At the DFT (r2SCAN) level, a statistically disordered mixed crystal of Cr$_{0.375}$Mg$_{0.625}$S (space group Fm$\bar{3}$m, #225) shows a formation enthalpy of -1.3 eV/atom.

At the r²SCAN+rVV10 level, a random alloy of Hf0.35Zr0.65Se3 (space group P21/m) shows a formation enthalpy of -1.2 eV/atom.

According to DFT (r2SCAN), Cu$_{2}$Y$_{2}$O$_{5}$ (space group Pna2$_{1}$, #33) has a formation enthalpy of -2.5 eV/atom. Experimentally, it has a formation enthalpy of -2210 kJ/mol (powder, 298.15 K).

According to DFT (r2SCAN), a statistically disordered mixed crystal of SrCu$_{1.5}$Pt$_{0.5}$Sb$_{2}$ (space group P4/nmm, #129) (remark: The cell didn't keep the structure that is given, since the atoms of one kind of site moved 0.24 Å together, so its values are those of a distorted form) has a formation enthalpy of -0.6 eV/atom.

At the r²SCAN+rVV10 level, 3R-MoSe$_{2}$ (space group R3m, #160) shows a formation enthalpy of -0.8 eV/atom. Experimentally, MoSe2 (P63/mmc) has a formation enthalpy of -234.2 kJ/mol, or -0.8091 eV/atom (powder, 298.15 K, fluorine-combustion calorimetry).

At the DFT (r2SCAN) level, Co$_{12}$P$_{7}$ (space group P$\bar{6}$, #174) shows a formation enthalpy of -0.4 eV/atom.

At the DFT (r2SCAN) level, CoNb3S6 (space group P6322) shows a formation enthalpy of -1.2 eV/atom.

According to DFT (r2SCAN), a statistically disordered mixed crystal of Bi$_{2}$O$_{2}$Te$_{0.625}$Se$_{0.375}$ (space group I4/mmm, #139) (remark: The cell didn't keep the structure that is given, since the atoms of one kind of site moved 0.09 Å together, so its values are those of a distorted form) has a formation enthalpy of -1.0 eV/atom.

According to r²SCAN+U, CuNi2(PO4)2 (space group P21/c) has a formation enthalpy of -1.9 eV/atom.

At the DFT (r2SCAN) level, a statistically disordered mixed crystal of InNb$_{0.1}$Ta$_{0.9}$O$_{4}$ (space group P2/c, #13) shows a formation enthalpy of -2.6 eV/atom.

At the r²SCAN+U level, paramontroseite VO$_{2}$ shows a formation enthalpy of -2.4 eV/atom. Experiment gives VO2 (monoclinic, P21/c) a formation enthalpy of -718 kJ/mol (298 K).

At the r²SCAN+rVV10 level, Ba$_{3}$As$_{14}$ (space group P2$_{1}$/c, #14) shows a formation enthalpy of -0.6 eV/atom.